compound  symmetry  system  functional  remark  result  experiment
SnSiP2  -  2D form  PBE0@PBE  -  calculated bandgap energy 2.6 eV  -
TaNbC2  P-6m2  neutral Ta vacancy, 36-atom cell  AM05  -  average DOS within approximately ±0.4 eV of the Fermi level 0.590 states/eV per atom  -
rhombohedral intermetallic PdNi  #166  (11-20) surface, 8.1 Å thin film  MEAM (force field)  -  surface formation energy 1.6 J/m²  -
monoclinic Pb7SbS8  #8  two solute atoms near each other  PBE  doubtful: it includes the strain energy of another functional's geometry  pair interaction energy (negative = attractive) 0.032 eV  -
rhombohedral zinc tin oxide ZnSnO3  #155  -  rigid-ion Morse (force field)  -  bulk modulus K 160 GPa  -
beta-tin-type InSb  -  (100) surface, 11.6 Å thin film  PW91  -  average DOS within approximately ±0.2 eV of the Fermi level 0.394 states/eV per atom  -
rhombohedral WS2  -  2D form, 3 layers thick  r2SCAN+D3(BJ)-ATM  -  calculated smallest valence-to-conduction band gap at the same k-point 1.857 eV  bulk WS2 (3R, R3m): smallest direct gap 2.06 eV (77 K, A exciton transition energy, exciton binding not added)
Cd2SSe  R-3m  (11-20) surface, 8.0 Å film  optB86b-vdW  -  conduction band minimum below the vacuum level 5.2 eV  -
rhombohedral CuGaPCl  #160  -  PBE  without LO-TO splitting  highest Γ-point phonon frequency 385 cm^-1  -
Hf3Nb2C2N3  Imm2  -  PET-OMat-S (machine-learned potential)  -  V/N 12 Å^3/atom  -
rock-salt CsCl  -  -  PET-OMat-S+D3(BJ) (machine-learned potential)  -  V/N 42 Å^3/atom  volume 43.24 Å³/atom (diffraction)
rhombohedral Si2CGe  #160  neutral Ge_Si defect (site 3 of 4), vs. pure elements, 32 atoms/cell  MACE-MPA-0 (machine-learned potential)  doubtful: it includes the strain energy of another functional's geometry  formation energy 0.3 eV  -
rhombohedral cobalt nickel silicide CoNiSi4  #166  (11-20) surface, 3.8 Å thin film  PBEsol  -  average DOS within approximately ±0.2 eV of the Fermi level 0.502 states/eV per atom  -
theta-Fe3C  -  (100) surface, 10.0 Å thin film  PBE  -  mean nearest-neighbour (NN) spacing 1.961 Å; geometric slab thickness excluding atomic radii 9.235 Å; shortest interatomic distance d_min 1.835 Å  -
NiFe  R-3m  (10-10) surface, 5.0 Å film  MACE-MPA-0 (machine-learned potential)  -  surface formation energy 2.2 J/m²  -
trigonal MgZnSSe  #156  (11-20) surface, 12.1 Å thin film  PET-MAD-S 1.6 (machine-learned potential)  -  surface formation energy 0.4 J/m²  -
monoclinic SnSiO4  #14  (010) surface, 6.8 Å thin film  RPBE+D3  -  conduction band minimum below the vacuum level 5.5 eV  -
orthorhombic titanium molybdenum cobalt silicide TiMo5Co4Si6  #38  -  PBEsol  -  average DOS within approximately ±0.4 eV of the Fermi level 0.664 states/eV per atom  -
tetragonal lead tin titanium oxide Pb2SnTiO6  #87  (100) surface, 11.4 Å thin film  LAK  -  conduction band minimum below the vacuum level 3.7 eV  -
trigonal Ga4TeSe2S  #156  neutral Se_S defect, 32 atoms per supercell  HSE06@PBE  -  calculated widest band gap in the vicinity of the Fermi level 1.262 eV; calculated energy gap between occupied and unoccupied states 1.262 eV  -
tetragonal barium silver selenide BaAg2Se2  #139  neutral H_i defect, vs. pure elements, 25 atoms/cell  PBE+D3  doubtful: it includes the strain energy of another functional's geometry  formation energy 1.2 eV  -
rock-salt ZnO  #225  -  LDA  -  V/N 9 Å^3/atom  ZnO (P63mc): volume 11.90 Å³/atom (293 K, diffraction)
NbSiC2  P63mc  -  PBE  -  lowest optical phonon frequency at Γ (imaginary shown as negative) 71.74 cm^-1  -
tetragonal strontium hafnium titanium oxide Sr2HfTiO6  #87  -  PBEsol  doubtful  lowest optical phonon frequency at Γ (imaginary shown as negative) -29.79 cm^-1  -
tetragonal LaCuOSe  #129  -  HSE03  -  calculated bandgap energy 2.5 eV  band gap 2.8 eV (powder, diffuse reflectance absorption edge)
orthorhombic cobalt aluminum oxide Co2AlO4  #74  neutral V_O defect (next to 2 Al and 2 Co), 28 atoms per supercell  LDA+U  doubtful: the moment doesn't fit the electron count, so bands are partly filled on this k-mesh  M_tot per cell 11.3 μB; largest single-site spin moment (m_max) 2.849 μB  -
orthorhombic palladium silicide Pd2Si  #62  -  r2SCAN+rVV10  -  average DOS within approximately ±0.4 eV of the Fermi level 0.186 states/eV per atom  -
orthorhombic intermetallic HfW  #65  -  PBE  -  formation energy 0.2 eV per atom  -
monoclinic In3Ga5P6AsSb  #8  -  PBE  -  V/N 24 Å^3/atom  -
trigonal yttrium aluminum nitride YAlN2  #156  -  PET-MAD-S 1.6+D3(BJ) (machine-learned potential)  -  formation energy -1.5 eV per atom  -
orthorhombic Rb2TeBr3Cl3  #42  -  PBE  -  directionally averaged hole effective mass (harmonic mean) 1.151 m₀  -
orthorhombic tungsten molybdenum oxide WMoO6  #26  -  LAK  -  directionally averaged hole effective mass (harmonic mean) 1.725 m₀  -